Computed values

At the PET-OMAD-S (machine-learned potential) level, Lu substituting for Y (next to 3 Ge and 3 Te) in Y8PtGe3Te4 (space group R-3m) (1 in 16) shows a ΔE<sub>sub</sub> of 0.6 eV. At the LDA level, Ag substituting for Co in Co2FeAl (space group Fm-3m) (25% Ag) shows a density of states N(E) averaged over approximately E<sub>F</sub> ± 0.4 eV of 0.866 states/eV per atom, a spin polarization near the Fermi level of -52.43 %, a net spin magnetization integrated over the cell of 8.831 μ_B and a largest local magnetic moment (spin contribution) of 2.601 μ_B. At the HSE06 level, K5CuBi2 (space group R-3m) shows an E<sub>f</sub> of -0.4 eV per atom. At the r2SCAN level, Ba2BiTaO6 (space group C2/m) shows a unit-cell parameter a of 10.46 Å, a cell length b of 6.045 Å and a c of 6.110 Å. According to PBEsol, monoclinic SiGeO<sub>4</sub> (space group C2) has an average volume per atom of 14 Å³ per atom. According to HISS, a (100)-oriented slab of La-Ir-Al compound LaIr<sub>2</sub>Al<sub>2</sub> (thickness ≈ 8 Å, indices referred to the ordered cell, In substituted for the outermost Al) has a density of states N(E) averaged over approximately E<sub>F</sub> ± 0.2 eV of 0.377 states/eV per atom. According to PBEsol, a rhenium atom occupying a nickel lattice site (ReNi) in L10 NiFe (sublattice concentration 1/16) (remark: doubtful) has a ΔE<sub>sub</sub> of 0.7 eV. At the r2SCAN level, orthorhombic TiS<sub>5</sub> (titanium sulfide) (space group Cmcm) (remark: doubtful: it includes the strain energy of another functional's geometry) shows an E<sub>f</sub> of -0.7 eV per atom. According to r²SCAN+rVV10, the (11-20) surface of KBrF6 (space group R-3m) (7.7 Å film) has an electron affinity χ of 4.5 eV. At the r2SCAN level, the (100) facet of orthorhombic Ca-Mg-Ni compound Ca<sub>2</sub>MgNi<sub>2</sub> (space group Immm) (t<sub>film</sub> = 8.3 Å) shows an E<sub>vac</sub> − E<sub>F</sub> of 3.1 eV. According to PBEsol, Ba substituting for Sr in SrYGa4 (space group I-4m2) (1 in 5) has a ΔE<sub>sub</sub> of 0.4 eV. According to optPBE-vdW, the (11-20) surface of KLuO2 (space group P63/mmc) (6.7 Å film) has a calculated VBM–CBM gap of 1.6 eV. According to r2SCAN, a (100) film of TiPd2Sn (about 8 Å thick ({110} on the underlying tetragonal axes), with Ni for the outermost Pd) (remark: doubtful) has an E<sub>vac</sub> − E<sub>F</sub> of 4.1 eV. At the r2SCAN level, rhombohedral Ce<sub>5</sub>Fe<sub>2</sub>B<sub>6</sub> (cerium iron boride) (space group R-3m) (remark: doubtful: this method may have relaxed the cell to another structure than the given one) shows a density of states N(E) averaged over approximately E<sub>F</sub> ± 0.4 eV of 0.987 states/eV per atom. At the vdW-DF-C09 level, a niobium atom occupying a tantalum lattice site (NbTa) in orthorhombic TaWS<sub>4</sub> (tantalum tungsten sulfide) (space group Pmmn) (sublattice concentration 1/4) shows a ΔE<sub>sub</sub> of -0.1 eV. At the rVV10 level, a two-dimensional crystal of monoclinic Sb<sub>2</sub>SeTe<sub>2</sub> (space group P2/m) (3-layer stack) shows a cleaving energy of 0.4 J m⁻². According to PET-MAD-S 1.6 (machine-learned potential), tetragonal Pd-In-Ga compound Pd<sub>2</sub>InGa (space group P4/mmm) has a G<sub>Hill</sub> of 30.64 GPa, a Young's modulus (Voigt–Reuss–Hill average) of 84.87 GPa, a C<sub>11</sub> of 141.8 GPa, a C<sub>12</sub> of 121.5 GPa, a C<sub>13</sub> of 106.2 GPa and a C<sub>33</sub> of 155.7 GPa. At the vdW-DF-cx level, an arsenic atom occupying a bismuth lattice site (AsBi) in monoclinic PbBiO<sub>2</sub>Cl (space group P2<sub>1</sub>/m) (sublattice concentration 1/8) shows a calculated largest energy gap near the Fermi level of 1.971 eV and a calculated HOMO-LUMO gap of 1.971 eV. In the lab, PbBiO2Cl (alloy, I4/mmm) shows a band gap of 2.4 eV (absorption edge in diffuse reflectance at ambient pressure). According to HISS, the (100) surface of TiTa2W2Mo4 (space group C2/m) (6.4 Å film) (remark: doubtful: it includes the strain energy of another functional's geometry) has a surface energy per unit area of 3.6 J m⁻². According to PBEsol, the (11-20) facet of hexagonal Cr-Ir compound CrIr (space group P-6m2) (t<sub>film</sub> = 6.6 Å) has an E<sub>vac</sub> − E<sub>F</sub> of 4.7 eV. At the LAK level, a neutral tungsten vacancy (VW) in cubic W-Mn compound WMn<sub>2</sub> (space group Fd-3m) (24-atom supercell) shows a density of states N(E) averaged over approximately E<sub>F</sub> ± 0.4 eV of 1.153 states/eV per atom. At the HSEsol level, monoclinic Sr<sub>2</sub>WAgO<sub>6</sub> (strontium tungsten silver oxide) (space group C2/m) shows a density of states N(E) averaged over approximately E<sub>F</sub> ± 0.4 eV of 0.192 states/eV per atom. At the HSE06 level, the (110) surface of Ti4PtZn (space group P4/mmm) (8.8 Å film) shows a calculated VBM–CBM gap of 0.0 eV. According to SOGGA, a mercury atom occupying a lithium lattice site (HgLi) in cubic Mg-Li compound MgLi<sub>3</sub> (space group Pm-3m) (sublattice concentration 1/24) (remark: doubtful) has a ΔE<sub>sub</sub> of -1.0 eV.